Calculated properties

When IrPtNiSi3 (Pmm2) is calculated with DFT (PBEsol), the density of states N(E) averaged over approximately E_F ± 0.2 eV is 0.419 states/eV per atom.
When Sc3CuO (P4/mbm) is calculated with HSE06 hybrid DFT, the density of states N(E) averaged over approximately E_F ± 0.2 eV is 0.461 states/eV per atom.
When AuBi (Pmma) is calculated with vdW-DF2, the density of states N(E) averaged over approximately E_F ± 0.2 eV is 0.486 states/eV per atom.
We ran r2SCAN meta-GGA on ordered In0.5Al1.5NAs (Cm) (remark: doubtful: the average over energy may be far from the value at the Fermi level itself, and can even change the other way) and found that its density of states N(E) averaged over approximately E_F ± 0.2 eV is 0.043 states/eV per atom.
We ran r2SCAN meta-GGA on TiMn (P4/nmm) and found that its density of states N(E) averaged over approximately E_F ± 0.2 eV is 1.123 states/eV per atom and its mean Fermi velocity ⟨v_F⟩ is 2.412 10⁵ m/s.
When Pd2InSn (P4/mmm) is calculated with DFT (PBEsol), the density of states N(E) averaged over approximately E_F ± 0.2 eV is 0.351 states/eV per atom.
We ran HSE12s on Ba2CuPd3Zn4 (C222) and found that its density of states N(E) averaged over approximately E_F ± 0.2 eV is 0.389 states/eV per atom.
We ran HSE06 hybrid DFT on NbC (P-6m2) ([0001] axis strained uniaxially by +0.8%) and found that its density of states N(E) averaged over approximately E_F ± 0.2 eV is 0.609 states/eV per atom.
We ran HSE06 hybrid DFT on TaCoNiAl5 (Pmm2) and found that its density of states N(E) averaged over approximately E_F ± 0.2 eV is 0.305 states/eV per atom, its polycrystalline shear modulus in the Voigt-Reuss-Hill approximation is 77.80 GPa, its Young's modulus E in the Hill approximation is 198.4 GPa, its Poisson's ratio from the Hill-averaged bulk and shear moduli is 0.275, its longitudinal wave velocity of the polycrystalline aggregate is 6.211 km s⁻¹ and its isotropic aggregate V_S is 3.458 km s⁻¹.
When MnRuCl6 (C2/m) (on the lattice of MnRuBr6) is calculated with DFT-LDA, the density of states N(E) averaged over approximately E_F ± 0.2 eV is 0.622 states/eV per atom, the spin polarisation near the Fermi level is -26.14 % and the maximum local spin moment is 4.495 μ_B.
When NbVCo6 (P-6m2) is calculated with DFT-LDA, the density of states N(E) averaged over approximately E_F ± 0.2 eV is 0.937 states/eV per atom.
When a free-standing 2D crystal of TiCl3 (+2% uniaxial strain along the shortest lattice vector) is calculated with WC, the density of states N(E) averaged over approximately E_F ± 0.2 eV is 0.864 states/eV per atom, the spin polarisation near the Fermi level is 99.75 % and the maximum local spin moment is 0.764 μ_B.
When Ta2Ir5Co (Amm2) (+0.5% biaxial strain in the (001) plane) is calculated with r2SCAN meta-GGA, the density of states N(E) averaged over approximately E_F ± 0.2 eV is 0.440 states/eV per atom, the strain energy per atom is 1.470 meV atom⁻¹ and the average of the two in-plane principal stresses (tension taken as positive) is 3.314 GPa.
When CaCu6Ge2 (P4/mmm) is calculated with r2SCAN meta-GGA, the density of states N(E) averaged over approximately E_F ± 0.2 eV is 0.271 states/eV per atom, the polycrystalline shear modulus in the Voigt-Reuss-Hill approximation is 43.65 GPa, the Young's modulus E in the Hill approximation is 114.9 GPa, the elastic constant C11 is 189.2 GPa, the elastic constant C12 is 26.98 GPa and the elastic constant C13 is 87.85 GPa.
We ran r2SCAN meta-GGA on CaCuO2 (Cmmm) and found that its density of states N(E) averaged over approximately E_F ± 0.2 eV is 0.273 states/eV per atom, its polycrystalline shear modulus in the Voigt-Reuss-Hill approximation is 48.63 GPa, its Young's modulus E in the Hill approximation is 129.6 GPa, its Poisson's ratio from the Hill-averaged bulk and shear moduli is 0.333, its longitudinal wave velocity of the polycrystalline aggregate is 6.349 km s⁻¹ and its isotropic aggregate V_S is 3.177 km s⁻¹.
We ran LAK on Y2BiO2 (I4/mmm) (at 7.5 GPa) and found that its density of states N(E) averaged over approximately E_F ± 0.2 eV is 0.108 states/eV per atom.
When Fe3Pt2Ni (P3m1) is calculated with r2SCAN meta-GGA, the density of states N(E) averaged over approximately E_F ± 0.2 eV is 0.830 states/eV per atom, the spin polarisation near the Fermi level is -62.32 % and the maximum local spin moment is 3.161 μ_B.
When MoCu (Pmma) is calculated with SCAN, the density of states N(E) averaged over approximately E_F ± 0.2 eV is 0.665 states/eV per atom and the mean Fermi velocity ⟨v_F⟩ is 3.992 10⁵ m/s.
When CsCl-type TaMo (with the lattice vectors of MoW) is calculated with DFT (PBEsol), the density of states N(E) averaged over approximately E_F ± 0.2 eV is 0.522 states/eV per atom and the mean Fermi velocity ⟨v_F⟩ is 8.963 10⁵ m/s.
Measurements on Mn0.50Zn0.50 (alloy, β1, CsCl type, Pm-3m) find an ordered moment of 3.4 μB (for Mn, canted, total Mn moment, neutron diffraction). When MnZn (P4/mmm) is calculated with r2SCAN-L, the density of states N(E) averaged over approximately E_F ± 0.2 eV is 0.632 states/eV per atom, the mean Fermi velocity ⟨v_F⟩ is 4.017 10⁵ m/s, the spin polarisation near the Fermi level is -56.04 % and the maximum local spin moment is 3.312 μ_B.
We ran AM05 on L12 TiIr3 (Pm-3m) and found that its density of states N(E) averaged over approximately E_F ± 0.2 eV is 0.695 states/eV per atom and its mean Fermi velocity ⟨v_F⟩ is 4.776 10⁵ m/s.
We ran DFT-LDA on Mo2IrCo5 (Amm2) and found that its density of states N(E) averaged over approximately E_F ± 0.2 eV is 1.018 states/eV per atom, its spin polarisation near the Fermi level is 3.91 % and its maximum local spin moment is 0.337 μ_B.
When As4Te3 (R-3m) is calculated with r2SCAN+D3(BJ), the density of states N(E) averaged over approximately E_F ± 0.2 eV is 0.082 states/eV per atom.
When Li3Mg (Fm-3m) is calculated with WC, the density of states N(E) averaged over approximately E_F ± 0.2 eV is 0.537 states/eV per atom, the mean Fermi velocity ⟨v_F⟩ is 7.363 10⁵ m/s, the polycrystalline shear modulus in the Voigt-Reuss-Hill approximation is 7.02 GPa, the Young's modulus E in the Hill approximation is 18.73 GPa, the elastic constant C11 is 20.39 GPa and the elastic constant C12 is 18.01 GPa.
We ran OFR2 on Al4NAsSb2 (P3m1) and found that its density of states N(E) averaged over approximately E_F ± 0.2 eV is 0.146 states/eV per atom.
When MgGa (C2/m) (+1.6% uniaxial strain along [001]) is calculated with DFT (PBEsol), the density of states N(E) averaged over approximately E_F ± 0.2 eV is 0.388 states/eV per atom, the mean Fermi velocity ⟨v_F⟩ is 10.62 10⁵ m/s and the applied uniaxial stress (σ > 0 for tension) is 1.302 GPa.
When EuSrTi2O6 (I-42m) (external pressure of 6 GPa) is calculated with r2SCAN meta-GGA, the density of states N(E) averaged over approximately E_F ± 0.2 eV is 0.670 states/eV per atom, the spin polarisation near the Fermi level is 83.45 % and the maximum local spin moment is 6.376 μ_B.
We ran DFT (PBEsol) on Cu6InSn (P-6m2) ((0001) plane strained biaxially by +0.75%) and found that its density of states N(E) averaged over approximately E_F ± 0.2 eV is 0.308 states/eV per atom, its strain energy per atom is 0.733 meV atom⁻¹ and its average of the two in-plane principal stresses (tension taken as positive) is 1.296 GPa.
In experiments on TiCo2Al (Fm-3m), the ordered moment is 0.35 μB (for Co). When Heusler TiCo2Al (Fm-3m) is calculated with HSE06 hybrid DFT (remark: doubtful), the density of states N(E) averaged over approximately E_F ± 0.2 eV is 0.198 states/eV per atom, the spin polarisation near the Fermi level is 99.10 % and the maximum local spin moment is 1.084 μ_B.
When Cd4SnTe5 (R-3m) is calculated with DFT-LDA, the density of states N(E) averaged over approximately E_F ± 0.2 eV is 0.224 states/eV per atom.
When Ta2NbRu3 (P4/mmm) (external pressure of 10 GPa) is calculated with r2SCAN meta-GGA, the density of states N(E) averaged over approximately E_F ± 0.2 eV is 0.667 states/eV per atom.
When V5Ir (Cmmm) (+3% biaxial strain in the (100) plane) is calculated with DFT (PBEsol), the density of states N(E) averaged over approximately E_F ± 0.2 eV is 0.868 states/eV per atom, the strain energy per atom is 21.50 meV atom⁻¹ and the average of the two in-plane principal stresses (tension taken as positive) is 8.283 GPa.